DFT results

Calculations on LaSSeTl [P6̄m2] (fixed YTlSSe cell) with PBEsol (remark: without LO-TO splitting) yield a maximum zone-center phonon frequency (no LO-TO splitting) of 279 1/cm.
With GW (G₀W₀@r²SCAN), we obtain for β-Ga₂O₃ (uniaxial strain ε = +1% along [010]) a theoretical band gap of 4.5 eV. Experiment gives unstrained Ga2O3 (beta, monoclinic, C2/m) a band gap of 4.6 eV (powder, 300 K, diffuse reflectance).
Calculations on AgAlO2 [P63/mmc] with PBEsol+SOC yield a V/N of 11 A^3/atom. Measurements on it find a volume of 11.09 Å³/atom (diffraction).
With SG4, we obtain for AsAuKRb [P2₁/m] a theoretical lowest direct bandgap of 0.923 eV.
With HSE06, we obtain for BaIrLa₂ [R3m] a theoretical band gap of 0.0 eV.
With r²SCAN, we obtain for FeCo2Ni5 [P2/m] a magnetization M of 1.3 μB per atom.
Calculations on Si₂Ti₂Zr [P4/mbm] with PET-OMAD-S (machine-learned potential) yield a single-crystal elastic constant C44 of 96.56 GPa, a VRH Poisson's ratio of 0.210, an aggregate compressional wave velocity VP of 7.130 km/s, a polycrystalline transverse sound velocity of 4.319 km/s and a Debye temperature from elastic constants of 564.7 K.
Calculations on AuCa₂Pd [Fm3̄m] (ε_biax = +0.5% in the (110) plane) with SOGGA yield a lowest optical-branch frequency at the BZ center (negative for an imaginary mode) of 54.57 1/cm.
Calculations on LuO₄Y [Cm] with PBEsol yield a lowest optical-branch frequency at the BZ center (negative for an imaginary mode) of 120.2 1/cm, an average high-frequency dielectric constant of 4.284, a κl,avg (300 K) of 14.74 W m-1 K-1, a lattice thermal conductivity (κxx + κyy + κzz)/3 at 300 K with one isotope per element of 14.74 W m-1 K-1 and a polarization-averaged long-wavelength refractive index of 2.070.
Calculations on CoIrSi₂Sr₂ [P4̄m2] with PBEsol yield an average DOS within approximately ±0.2 eV of the Fermi level of 0.548 states/eV per atom, an arithmetic mean of the Voigt and Reuss shear moduli of 33.24 GPa, a Hill-averaged Young's modulus of 78.27 GPa, a single-crystal elastic constant C11 of 140.3 GPa, a single-crystal elastic constant C12 of 39.80 GPa and a single-crystal elastic constant C13 of 20.07 GPa.
Calculations on AlInNa₂S₄ [I4̄] with r²SCAN yield a hole eff. mass (directional harmonic avg.) of 0.816 m_0 and a Γ-point frequency of the computational cell's topmost phonon branch of 443.7 1/cm.
Calculations on BeZnTe2 [Pmc21] with PBEsol (remark: doubtful) yield a CBM effective mass of 0.31 m_0.